Calculated properties

We ran anisotropic Eliashberg theory in r²SCAN on MgMoAl2B8 (space group P6/mmm) and found that its superconducting temperature by anisotropic Eliashberg theory in r2SCAN is 4.0 K.
When Ta2Zn3Al14Si (space group C2/m) is calculated with DFT (r2SCAN), the ratio of the second-greatest to the greatest of the three principal plasma energies is 0.93, the share of sunlight that a flat surface absorbs is 25 %, the transmittance of daylight through a film 10 nm thick is 8 %, the plasmonic quality −ε1/ε2 at 633 nm is 0.46, the reflectance at 633 nm is 74 % and the contrast of the reflectance between polarisations at 633 nm is 4 points.
When Y3Th6N8 (space group P-31m) is calculated with DFT (r2SCAN), the bulk modulus is 145 GPa.
When CsCo2As2 (space group P-3m1) is calculated with DFT (r2SCAN), the energy of formation is -0.2 eV per atom.
We ran DFT (r2SCAN) on CuSi2N3 (space group Cmc2_1) and found that its shear modulus is 103 GPa and its Young's modulus is 250 GPa.
When Mo2Si3As3SeS3 (space group P-6) is calculated with hybrid DFT (HSE06), the calculated band gap is 1.4 eV.
We ran a learned potential, quasi-harmonic to first order, on a structure that the potential relaxed and DFT didn't on MgAl6SiSb8 (space group P-42m) and found that its thermal expansion along c at 300 K by a learned potential is 4.0 10⁻⁶/K.
When yttrium tetraboride (YB4) (space group P4/mbm) is calculated with DFT (r2SCAN), the contrast of the reflectance between polarisations at 350 nm is 6 points.
When cubic rubidium nickel trifluoride (space group Pm-3m) is calculated with r²SCAN+U, the volume is 14 Å³ per atom. As measured, RbNiF3 (P63/mmc) has a volume of 14.09 Å³/atom (diffraction).
We ran DFT (r2SCAN) on ZrPtPb (space group F-43m) and found that its shear modulus is 59 GPa and its Young's modulus is 153 GPa.
When Li2Zn2Mo2O9 (space group P-3c1) is calculated with r²SCAN with the gap of HSE06, with independent particles, the film's extinction coefficient k at 365 nm is 0.00 and the film's refractive index n at 365 nm is 2.61.
When monoclinic indium orthotantalate is calculated with DD-r²SCANH with spin-orbit coupling, the excess of the least direct gap over the band gap by DD-r2SCANH is 0.18 eV.
When K3SrScTi3O10 (space group Pm) is calculated with HSE06, on the structure from r²SCAN, of the electrons alone, at long wavelengths, the birefringence in HSE06 is 0.057 and the refractive index in HSE06 is 1.792.
When the (11-20) face of HgSn4 (space group P6/mmm) is calculated with DFT (r2SCAN), the work function is 4.1 eV.
We ran DFT (r2SCAN) on the (111) surface of Ba2Pd (space group Fd-3m) and found that its surface energy is 0.4 J/m².
When Mn4FeS5 (space group P4/nmm) is calculated with DFT (r2SCAN), the shear modulus is 40 GPa and the Young's modulus is 100 GPa.
We ran DFT (r2SCAN) on cubic perovskite calcium titanium trioxide and found that its shear modulus is 117 GPa and its Young's modulus is 291 GPa. Experimentally, CaTiO3 (Pnma) has a shear modulus of 105.5 GPa (polycrystal, pulse-echo ultrasonics).
When the (100) surface of RbWSbO6 (space group Ima2) is calculated with DFT (r2SCAN), the surface energy is 1.1 J/m².
When V3Cr3Ge2 (space group Ia-3d) is calculated with DFT (r2SCAN), the net moment is 0.1 μB per atom.
We ran Boltzmann equation in r²SCAN on wurtzite zinc monosulfide (temperature: 300) and found that its mean lattice thermal conductivity in r2SCAN at 300 K is 36.8 W/(m K), its lattice thermal conductivity in its worst direction at 300 K by the Boltzmann equation in r2SCAN is 36.33 W/(m K), its ratio of the best direction's lattice thermal conductivity to the worst's at 300 K by the Boltzmann equation in r2SCAN is 1.04, its mean width of the phonons, as a share of their frequency, at 300 K by the Boltzmann equation in r2SCAN is 1.85 % and its share of the lattice thermal conductivity that is tunnelling between modes at 300 K by the Boltzmann equation in r2SCAN is 0.20 %. Measurements on ZnS (phase not stated) find a thermal conductivity of 27 W/(m K) (polycrystal, CVD, multispectral grade).
When La2Y5Ac4ScO18 (space group P2_1/c) is calculated with hybrid DFT (HSE06), the calculated band gap is 6.1 eV.
When Y3CO (space group C2/m) (spin-orbit: if heavy) is calculated with r²SCAN with the coupling to phonons, the Sommerfeld coefficient γ in r2SCAN, with any correction for spin-orbit coupling is 6.01 mJ/(mol K²).
When LiZnGaGeP2S2 (space group P-42_1m) (temperature: 300, mass of: Ga, mass: 115.0) is calculated with Boltzmann equation in r²SCAN, with Ga's mass set to 115, the share of the lattice thermal conductivity that is tunnelling between modes at 300 K by the Boltzmann equation in r2SCAN, with one element's mass changed is 1.02 %, the share of the heat-carrying phonons' scattering that is by four-phonon collisions at 300 K by the Boltzmann equation in r2SCAN, with one element's mass changed is 9.0 %, the free path beyond which half of the heat is carried at 300 K by the Boltzmann equation in r2SCAN, with one element's mass changed is 164.2 nm, the lattice thermal conductivity along a at 300 K by the Boltzmann equation in r2SCAN, with one element's mass changed is 19.70 W/(m K), the lattice thermal conductivity along b at 300 K by the Boltzmann equation in r2SCAN, with one element's mass changed is 19.70 W/(m K) and the lattice thermal conductivity along c at 300 K by the Boltzmann equation in r2SCAN, with one element's mass changed is 5.48 W/(m K).
We ran r²SCAN+U on Na2NiO2 (space group Immm) and found that its volume is 12 Å³ per atom. Experiment gives Na2NiO2 (Cmc21) a volume of 11.84 Å³/atom (diffraction).
When HfZrO4 (space group P4/nbm) is calculated with DFT (r2SCAN), the volume is 11 Å³ per atom.
We ran DFT (r2SCAN) on Sc2SbO2 (space group I4/mmm) and found that its energy of formation is -2.8 eV per atom.
We ran r²SCAN+U on yttrium vanadate (YVO4) (space group I4_1/amd) and found that its energy of formation is -3.2 eV per atom.
We ran r²SCAN+rVV10 on BPH4 (space group Pmma) and found that its bulk modulus is 19 GPa.
We ran DFT (r2SCAN) on MgRhGe (space group P4/nmm) and found that its net moment is 0.0 μB per atom.
We ran DFT (r2SCAN) on Sm6Bi2O7 (space group P-4m2) and found that its width of the clear window above the lowest plasmon is 0.76 eV, its width of the hyperbolic range of photon energy is 1.65 eV, its chroma C* is 30, its lightness L* is 41, its redness a* is 29 and its yellowness b* is -8.
When CuAlSi2P4 (space group I-4) is calculated with hybrid DFT (HSE06), the complexity factor of the electrons in HSE06 is 1.7, the electron mass in HSE06, in the lightest direction is 0.30 mₑ, the electron mass in HSE06, in the heaviest direction is 0.75 mₑ, the least vertical distance from the electrons' band to the next, near its edge, in HSE06 is 0.12 eV, the assured complexity factor of the electrons in HSE06 is 1.3 and the assured density-of-states mass of the electrons in HSE06 is 0.46 mₑ.
We ran DFT (r2SCAN) on YAu2Si2 (space group P4/nmm) and found that its net moment is 0.0 μB per atom.